First-principles data

La2ScCoO6 (lanthanum scandium cobalt oxide) (P4/mmm), under 3 GPa by PBEsol => magnetic moment 0.12 μB/atom
La2FeAlO6 (lanthanum iron aluminum oxide) (P4/mmm), under 3 GPa by PBE (remark: doubtful) => largest spin moment on one atom 2.242 μB
MgHg3Zn2Te6 (magnesium mercury zinc telluride) (P3m1) by PBEsol => volume 32.2 Å³/atom
γ-H2CdO2, [100] axis strained uniaxially by -1% by PBEsol => theoretical smallest direct gap 1.612 eV
Ti2SiGeO8 (Imm2), in the unit cell of Sn2SiGeO8 by LAK => hole mass (harmonic mean over directions) 1.779 m_e
MgGeTi2O6 (R3) by SevenNet-l3i5 (machine-learned potential) => lowest optical phonon at the zone centre (negative if imaginary) -123.5 cm⁻¹
AuInTeSe (R3m) by revPBE => volume 26.2 Å³/atom
GeSiO3 (Amm2) by PBEsol => volume 11.5 Å³/atom
BiRuFe2O6 (bismuth ruthenium iron oxide) (R3) by WC => density of states within about 0.2 eV of the Fermi level 0.513 states/eV per atom, spin polarisation near the Fermi level -89.24 %, largest spin moment on one atom 3.430 μB
PdTaVS6 (palladium tantalum vanadium sulfide), 2D slab by LDA => theoretical band gap 0.00 eV
SrSc2HfO6 (strontium scandium hafnium oxide) (Pmc2_1) by PBEsol => electron effective mass 1.32 m_e
MoSSe, 2D slab, +3% in-plane biaxial strain by Stillinger-Weber (force field) => energy relative to the unstrained cell 19.80 meV/atom, mean in-plane stress, positive in tension 3.279 N/m
Ni4N (P-43m) by PET-OMat-S (machine-learned potential) => elastic constant C11 177.4 GPa, elastic constant C12 177.6 GPa, elastic constant C44 -2.08 GPa
W3AlC2 (tungsten aluminum carbide) (P6_3/mmc) by PBEsol => lowest optical phonon at the zone centre (negative if imaginary) 32.85 cm⁻¹
RbKCa2F6 (rubidium potassium calcium fluoride) (Fm-3m) by PBE => shear modulus (Hill average) 25.85 GPa, Young's modulus (Hill average) 65.71 GPa, elastic constant C11 103.0 GPa, elastic constant C12 20.24 GPa, elastic constant C44 18.68 GPa
Sc5InN6 (scandium indium nitride) (C2/m), +1% (100) biaxial strain by r²SCAN => theoretical smallest direct gap 1.689 eV
Si5GeN8 (Pm), +4.5% biaxial strain in the (001) plane, other dimensions held by MACE-MPA-0 (machine-learned potential) => energy relative to the unstrained cell 64.18 meV/atom, mean in-plane stress, positive in tension 18.63 GPa
Pd (Fm-3m) by rSCAN => volume 15.0 Å³/atom [experiment: volume 14.71 Å³/atom (diffraction)]
Na2TiWO6 (sodium titanium tungsten oxide) (R3) by GLLB-SC => theoretical band gap 4.11 eV
HgMgS2 (mercury magnesium sulfide) (P3m1) by PET-OMat-S (machine-learned potential) => bulk modulus 53 GPa
NbWSi4 (niobium tungsten silicide) (Cmmm) by PBE => density of states within about 0.2 eV of the Fermi level 0.261 states/eV per atom
MgZnO2 (magnesium zinc oxide) (P3m1), -1.5% (11-20) biaxial strain by PBE => strain normal to the (11-20) plane 1.577 %
TaMoP2Cl2 (P-6m2), under 4 GPa by PBE+D3(BJ) => change in volume -5.270 %
Sc2Sb2SeS2Te3, 2D slab by HSEsol => electron affinity 4.50 eV
Cd3SeTe2 (P3m1) by PBEsol => volume 31.8 Å³/atom
Ni4SiGe3 (Pmn21), -3% uniaxial strain along [001] by LDA => density of states within about 0.4 eV of the Fermi level 0.270 states/eV per atom, uniaxial stress, positive in tension -4.515 GPa
In3Ga2P3As2 (Imm2), -1.5% (010) biaxial strain by LDA => volume 23.1 Å³/atom
AgInI2, sheet, +0.8% uniaxial strain along a shortest lattice vector by HSE06@PBE => ionization potential 5.97 eV
Fe2SSe, 2D slab, uniaxial strain of +3% parallel to the shortest primitive vector by PBEsol => energy relative to the unstrained cell 5.225 meV/atom, uniaxial stress, positive in tension 1.894 N/m
Pb4S2SeTe (Pm) by r2SCAN+rVV10 => volume 29.2 Å³/atom
Pb2CGe (R3m) by PBE+SOC => density of states within about 0.2 eV of the Fermi level 0.251 states/eV per atom, mean Fermi velocity 4.996 10⁵ m/s
3C-GeC by GFN1-xTB (tight binding) (remark: without LO-TO splitting) => highest zone-center phonon 600 cm-1